DFT results

DFT-PBE gives rhombohedral Ge5Si9 in R3m (+1.5% (10-10) biaxial strain) (remark: doubtful: the gap is so narrow that the bands may be inverted) an effective mass of electrons of 0.26 mₑ.

MACE-MPA-0 (machine-learned potential) gives triclinic Ag2H6SeSO10 in P1 an average volume per atom of 12.7 Å^3/atom.

DFT (r2SCAN) gives CrB-type HfAl in Cmcm a density of states N(E) averaged over approximately E_F ± 0.2 eV of 0.503 states/eV per atom, an average v_F of 5.372 10⁵ m/s and a m.p. of 1876 K. As measured, it has a melting point of 2073 K (congruent melting point from the assessed Al-Hf phase diagram).

Tersoff (force field) predicts that rhombohedral Ge3Si in R3m has an average volume per atom of 21.9 Å^3/atom.

GFN1-xTB (tight binding) predicts that CuPt-ordered Ga2PAs in R3m has an average volume per atom of 23.2 Å^3/atom.

DFT-PBE gives orthorhombic Ti2SiGe in Pmmm (+0.75% (001) biaxial strain) (remark: doubtful) a strain energy of 1.013 meV per atom.

revTPSS gives orthorhombic WSnO5 in Pmc21 an effective mass of electrons of 1.30 mₑ.

DFT-PBE predicts that monoclinic SnSi2Ge3 in Cm (Cm site ordering) has a theoretical density of 4.444 g/cm^3, an average nearest-neighbor distance of 2.463 angstrom, a cell parameter a of 7.102 angstrom, a lattice constant b of 12.32 angstrom, a cell length c of 7.113 angstrom and a conventional-cell β of 109.4 °.

DFT (LDA) predicts that a sheet of Mo3SnTe8 (remark: doubtful) has a work function of 4.77 eV.

GW (G0W0 from PBE) gives cubic trisodium arsenide in Fm-3m a theoretical energy gap of 0.86 eV.

MACE-MPA-0 (machine-learned potential) gives Ba2FeNbO6 in Fm-3m an average volume per atom of 13.9 Å^3/atom.

PBE+D3(BJ) predicts that trigonal MoWS2Se2 in P-3m1 (-0.5% axial strain in the [1-100] direction) has a hole effective mass (harmonic mean over directions) of 1.057 mₑ, a strain energy of 0.329 meV per atom and a uniaxial tensile stress (negative in compression) of -1.045 GPa.

PBE+D3(BJ) gives hexagonal Ga2TeSe in P-6m2 (+0.8% axial strain in the [1-100] direction) (remark: doubtful: the gap is so narrow that the bands may be crossed or inverted) a theoretical E_g^dir of 0.099 eV. In the lab, GaTe0.5Se0.5 (alloy, monoclinic, C2/m) shows a band gap of 1.8 eV (nanostructure, photoluminescence).

PBE0@PBE predicts that hexagonal Zn2MgO3 in P63mc (at the lattice parameters of CdZn2O3) has a theoretical E_g^dir of 3.554 eV. In experiments on Zn2MgO3 (alloy, P63mc), the band gap is 3.99 eV (film, optical transmission).

MACE-MPA-0 (machine-learned potential) predicts that trigonal AlAuTe2 in P3m1 has an average volume per atom of 31.8 Å^3/atom.

DFT (r2SCAN) predicts that trigonal AlIr3 in P-3m1 (at the lattice parameters of Co3Al) has a density of states N(E) averaged over approximately E_F ± 0.4 eV of 0.478 states/eV per atom.

DFT-PBE gives β-TaNO in P21/c (+2% uniaxial strain along [100]) a cell parameter a of 5.108 angstrom, a lattice constant b of 5.042 angstrom, a cell length c of 5.212 angstrom, a theoretical density of 10.62 g/cm^3, an average nearest-neighbor distance of 2.042 angstrom and a distance from oxygen to the closest atom in its first coordination shell of 2.031 angstrom. Experiment gives TaNO (baddeleyite (monoclinic), P21/c) a = 4.967, b = 5.035, c = 5.183 Å (300 K, powder XRD, on the paper's own axes).

PBEsol+D3 gives tetragonal Cd2SSe in P4/mmm (+1.6% uniaxial deformation along [001], cell otherwise fixed) (remark: without LO-TO splitting) a highest-frequency Γ mode without LO–TO splitting of 201 cm^-1.

DFT-PBE gives hcp Fe in P63/mmc (+3% uniaxial strain along [11-20]) (remark: doubtful) a cell length c of 3.865 angstrom, a theoretical density of 8.976 g/cm^3, an average nearest-neighbor distance of 2.400 angstrom, a distance from iron to the closest atom in its first coordination shell of 2.400 angstrom, a maximum first-shell Fe–neighbour separation r_max of 2.532 angstrom and a strain averaged over the two transverse directions of -0.662 %. In experiments on unstrained Fe (Im-3m), the density is 7870 kg/m³, or 7.87 g/cm³ (at STP).

DFT-PBEsol predicts that orthorhombic IrTiO4 in Cmmm (+1% axial strain in the [001] direction) has a density of states N(E) averaged over approximately E_F ± 0.2 eV of 0.371 states/eV per atom, a strain energy of 1.330 meV per atom and a uniaxial tensile stress (negative in compression) of 4.010 GPa.

DFT (r2SCAN) predicts that a sheet of ReSeTe has a work function of 4.23 eV.

DFT-PBE gives α-cristobalite germanium(IV) oxide (remark: doubtful) an average nearest-neighbor distance of 1.766 angstrom, a cell length c of 7.305 angstrom and an average of the 4 shortest interatomic distances from the Ge site of 1.769 angstrom. Experimentally, it has a = 4.99, c = 7.06 Å (α-cristobalite type).

DFT-PBE gives cubic InSc3N4 in P-43m (+0.5% (111) biaxial strain) a cell parameter a of 4.940 angstrom, a theoretical density of 4.211 g/cm^3, an average nearest-neighbor distance of 2.125 angstrom, a distance from nitrogen to the closest atom in its first coordination shell of 2.113 angstrom, a maximum first-shell N–neighbour separation r_max of 2.205 angstrom and a strain perpendicular to the (111) plane of -0.406 %.

DFT-PBE predicts that Tl3Al in P-6m2 (at 0.5 GPa) has a theoretical energy gap of 0.00 eV.

DFT (r2SCAN) predicts that colquiriite-type VCaLiF6 has a maximum atom-resolved spin moment of 1.850 μB.

WC predicts that trigonal Ga2NP in P3m1 (+3% (0001) biaxial strain) (remark: doubtful: it includes the strain energy of another functional's geometry) has a strain energy of 27.45 meV per atom.

MACE-MPA-0 (machine-learned potential) predicts that YZr2Ni3Al3 in Imm2 (+2.4% biaxial strain in the (001) plane, other dimensions held) has a strain energy of 14.95 meV per atom and an average in-plane stress (σ_xx + σ_yy)/2 (tensile > 0) of 5.585 GPa.

PBEsol+D3(BJ) predicts that trigonal Sn2S3Se in P3m1 (+0.5% (0001) biaxial strain) has a strain energy of 0.404 meV per atom and an average in-plane stress (σ_xx + σ_yy)/2 (tensile > 0) of 0.728 GPa.

DFT-PBEsol predicts that Mo2Rh in Fm-3m has an average volume per atom of 17.3 Å^3/atom.

DFT-PBE gives rhombohedral NbTaLi2S6 in R3 ((0001) in-plane biaxial strain of +2%, no out-of-plane cell relaxation) a lowest optical phonon frequency at Γ (imaginary shown as negative) of 68.52 cm^-1.

DFT (r2SCAN) predicts that orthorhombic SnHf2GeO8 in Immm has a hole effective mass (harmonic mean over directions) of 1.653 mₑ.

MACE-MPA-0 (machine-learned potential) predicts that monoclinic Ge2ScSbTe5 in Cm (remark: without LO-TO splitting) has a highest-frequency Γ mode without LO–TO splitting of 174 cm^-1.